Calculated properties

- Pd2NdSi2 in I4/mmm, +2.4% (001) biaxial strain, out-of-plane dimension fixed: WC net magnetization 0.68 μB/atom
- AuO2 in Fd-3m: LDA (remark: doubtful) density of states within about 0.4 eV of the Fermi energy 0.973 states/eV per atom
- BiSe3 in P4/mmm: LDA volume 24.6 A^3/atom
- Zr2HfN3 in C2/m, -2% uniaxial deformation along [001]: SevenNet-0 (machine-learned potential) volume 12.0 A^3/atom
- ordered Ga0.5Al0.5Sb in Cm, applied [100]–[010] shear of +2.25%: HSE06@PBE calculated smallest direct gap 1.030 eV
- AgAl in P-6m2, +2.4% uniaxial strain along [0001]: LDA (remark: doubtful) density of states within about 0.2 eV of the Fermi energy 0.280 states/eV per atom
- Pb4SeS3 in Pm-3m, +1.2% biaxial strain in the (001) plane: PET-OMat-S (machine-learned potential) (remark: without LO-TO splitting) highest-frequency Γ mode without LO–TO splitting 102 cm-1
- TaAgO3 in Cmcm: PBE compression modulus 61 GPa
- MnPdFe2 in P3m1, (0001) plane strained biaxially by +2%: rVV10 (remark: not the ground state; doubtful) volume 13.0 A^3/atom
- cubic TiSrO3, in the unit cell of CaTiO3: PBEsol VRH shear modulus G 131.0 GPa, Young's modulus (Voigt–Reuss–Hill average) 327.9 GPa, elastic tensor component C11 415.4 GPa, elastic tensor component C12 122.6 GPa, elastic tensor component C44 121.6 GPa [experimental value: TiSrO3 (perovskite, Pm-3m): shear modulus = 117 GPa (isotropic aggregate); unstrained TiSrO3 (Pm-3m): Young's modulus = 285 GPa; unstrained TiSrO3 (cubic perovskite, Pm-3m): C11 = 316 GPa, C12 = 102 GPa (single crystal, 300 K, resonant ultrasound spectroscopy), C44 = 123.5 GPa (single crystal, 295 K)]
- TaYBa2F12 in C222: PET-MAD-S 1.6 (machine-learned potential) volume 15.4 A^3/atom
- Nb5S8, freestanding sheet: PBE unit-cell parameter a 3.286 Å, unit cell dimension b 5.802 Å, nearest-neighbor distance averaged over all atoms 2.474 Å, thickness excluding van der Waals radii 9.607 Å, shortest Nb–neighbor distance in the first coordination shell 2.456 Å, largest Nb–ligand distance in the first coordination shell 2.533 Å
- ordered HgSe0.25Te0.75 in R3m: PET-MAD-S 1.6+D3(BJ) (machine-learned potential) (remark: without LO-TO splitting) highest-frequency Γ mode without LO–TO splitting 164 cm-1
- α-GeSe in Pnma: rVV10 unit-cell parameter a 11.26 Å, unit cell dimension b 3.947 Å, c-axis length 4.491 Å, mass per unit volume 5.045 g/cm3, nearest-neighbor distance averaged over all atoms 2.618 Å [experimental value: a = 10.828, b = 3.834, c = 4.382 Å (orthorhombic Pnma, 300 K, Pnma setting, powder XRD, on the paper's own axes), density = 5.6 g/cm³]
- NiLiO2 in C2/m: WC mean Fermi velocity ⟨vF⟩ 1.403 10⁵ m/s, largest single-site spin moment (m_max) 0.726 μ_B
- zinc blende InSb in F-43m, +0.5% uniaxial deformation along [001]: CHGNet 0.3.0 (machine-learned potential) volume 36.7 A^3/atom [experimental value: unstrained InSb (F-43m): volume = 33.98 Å³/atom (diffraction)]
- GeBiSbSe4 in R3m: optB88-vdW (remark: doubtful) density of states within about 0.2 eV of the Fermi energy 0.196 states/eV per atom
- WHfN2 in P-6, (0001) plane strained biaxially by -0.75%: PET-OMat-S (machine-learned potential) E(ε) − E(0) 2.439 meV/atom, average of the two in-plane principal stresses (tension taken as positive) -4.555 GPa
- GeSi2O6 in C222, +1.6% biaxial strain in the (001) plane: PBE volume 15.1 A^3/atom
- Ag in I4/mmm: PBEsol density of states within about 0.2 eV of the Fermi energy 0.283 states/eV per atom, mean Fermi velocity ⟨vF⟩ 13.84 10⁵ m/s
- hexagonal LiO, +1% uniaxial deformation along [11-20]: LDA (remark: doubtful) directionally averaged hole effective mass (harmonic mean) 2.602 m₀
- LuLaO3 in Pnma: r2SCAN calculated smallest direct gap 5.170 eV [experimental value: optical gap = 5.6 eV (at an unstated temperature, on a single crystal)]
- Al2Cu3Ag3 in R-3m, (0001) plane strained biaxially by -3.6%: PBEsol strain component in the direction normal to (0001) 3.220 %
- ordered Ga0.8Al0.2As in Imm2, +2.25% [010] uniaxial strain, lateral dimensions fixed: SevenNet-0 (machine-learned potential) E(ε) − E(0) 3.685 meV/atom, uniaxial stress (tension positive) 2.152 GPa
- thortveitite-type Y2Si2O7, +1% uniaxial deformation along [010]: PBE (remark: without LO-TO splitting) highest-frequency Γ mode without LO–TO splitting 1045 cm-1
- B4NP3 in Pmm2: PBE (remark: without LO-TO splitting) highest-frequency Γ mode without LO–TO splitting 889 cm-1
- Ti7CN6 in R-3m, -2.4% uniaxial strain along [0001]: PBE unit-cell parameter a 3.032 Å, c-axis length 50.44 Å, mass per unit volume 5.349 g/cm3, nearest-neighbor distance averaged over all atoms 2.118 Å, shortest N–neighbor distance in the first coordination shell 2.115 Å, largest N–ligand distance in the first coordination shell 2.148 Å
- Mg4GeSnO8 in P2/m: r2SCAN directionally averaged hole effective mass (harmonic mean) 1.708 m₀
- ordered W0.5Mo0.5Te2 in P21/m, +4.5% [100] uniaxial strain, lateral dimensions fixed: PBE+D3(BJ) nearest-neighbor distance averaged over all atoms 2.744 Å, shortest Mo–neighbor distance in the first coordination shell 2.705 Å, largest Mo–ligand distance in the first coordination shell 2.975 Å
- CaY2SnS6 in P-6m2: PET-OMat-S (machine-learned potential) (remark: without LO-TO splitting) highest-frequency Γ mode without LO–TO splitting 349 cm-1
- GaIn2PAs2 in Immm: PET-OMat-S (machine-learned potential) volume 21.6 A^3/atom
- MnCa3O4 in Pm-3m: MACE-MPA-0 (machine-learned potential) VRH shear modulus G 76.68 GPa, Young's modulus (Voigt–Reuss–Hill average) 187.2 GPa, ω_max(Γ) of the simulation cell 479.4 cm-1, Poisson's ratio from the Hill-averaged bulk and shear moduli 0.221, longitudinal wave speed cL in a polycrystal 7.628 km s⁻¹, transverse elastic wave velocity in the polycrystal 4.566 km s⁻¹